- rhombohedral MgZnO2 [R-3m, rhombohedral]: PBE0@PBE calculated band gap 4.9 eV [experiment: Mg0.5Zn0.5O (alloy): band gap = 4.5 eV (film)]
- ZrC [R3m]: DFT (PBEsol) calculated band gap 0.5 eV
- tetragonal Ba2ZrTiO6 [P4mm, tetragonal], -2.4% biaxial strain in the (001) plane: rigid-ion Morse (force field) (remark: doubtful) volume 13 Å³/atom
- tetragonal Mn2SeTe [P-4m2, tetragonal]: DFT-LDA (remark: not the ground state) calculated band gap 0.0 eV [experiment: Mn2SeTe (alloy, P63mc): band gap = 2.7 eV (film, UV-visible optical transmission)]
- monoclinic FeNbSe4 [Cm, monoclinic], -0.5% biaxial strain in the (100) plane: DFT-LDA density of states at the Fermi level 0.371 states/eV per atom
- trigonal HgGaSSe [P3m1, trigonal]: PBE+D3(BJ) volume 27 Å³/atom
- cubic Mg3NH3 [Pm-3m, cubic]: DFT (PBEsol) calculated smallest direct gap 3.505 eV
- Cd2SeSO8 [Pm], +2% biaxial strain in the (001) plane: DFT (PBE) volume 14 Å³/atom
- Pt3Ni3Sn2 [P-4m2], -2.4% uniaxial strain along [110], other dimensions held: vdW-DF-cx calculated band gap 0.0 eV
- tetragonal Mn2CoNi [P4/mmm, tetragonal]: r2SCAN meta-GGA volume 12 Å³/atom
- cubic LaAlO3 [Pm-3m, cubic], -4.5% uniaxial strain along [111]: TPSS calculated band gap 3.3 eV [experiment: unstrained LaAlO3 (amorphous): band gap = 5.6 eV]
- Sb2S3, freestanding sheet, -2% biaxial strain in its plane: PW91 electron affinity 4.7 eV
- tetragonal Ag9InSnSb [P4mm, tetragonal]: DFT (PBEsol) density of states within about 0.4 eV of the Fermi level 0.309 states/eV per atom
- tetragonal KH2N [I-4, tetragonal], at 2 GPa: optB88-vdW (remark: doubtful: it relaxed to a cell whose proportions differ from the given one's by over 8%) volume 16 Å³/atom [experiment: KH2N (P21/m) at ambient pressure: volume = 13.86 Å³/atom (diffraction)]
- cubic RbSrLaTeO6 [F-43m, cubic]: HSE06@PBE calculated smallest direct gap 4.878 eV
- ZrTiSi2 [Pmc21], +0.5% uniaxial strain along [001]: DFT (PBEsol) lattice constant a 3.694 Å, lattice constant b 5.134 Å, lattice constant c 6.774 Å, density 5.049 g/cm³, mean distance to the nearest neighbour 2.529 Å, shortest distance from Si to its first shell of neighbours 2.419 Å
- tetragonal Hf2Ag [I4/mmm, tetragonal]: r²SCAN+rVV10 volume 20 Å³/atom
- tetragonal Cu2GaInSe4 [I-4, tetragonal], -2.4% biaxial strain in the (001) plane: PBE0 calculated band gap 1.6 eV
- eta-Hf3N2 [R-3m, rhombohedral], -1% uniaxial strain along [0001]: MACE-MPA-0 (machine-learned potential) volume 14 Å³/atom
- orthorhombic Ta3CN2 [Imm2, orthorhombic]: revPBE density of states within about 0.4 eV of the Fermi level 0.233 states/eV per atom
- CdZnF4, freestanding sheet: DFT (PBEsol) mean in-plane Young's modulus of the sheet 44.25 N/m
- trigonal Ge2Ga2Te5 [P-3m1, trigonal]: WC density of states within about 0.2 eV of the Fermi level 0.395 states/eV per atom
- monoclinic NbTiSi4 [C2/m, monoclinic], +1.5% biaxial strain in the (001) plane: DFT (PBEsol) density of states within about 0.4 eV of the Fermi level 0.416 states/eV per atom, energy relative to the unstrained cell 5.276 meV/atom, mean in-plane stress, positive in tension 3.552 GPa
- KSe [P-62m]: DFT (PBEsol) volume 34 Å³/atom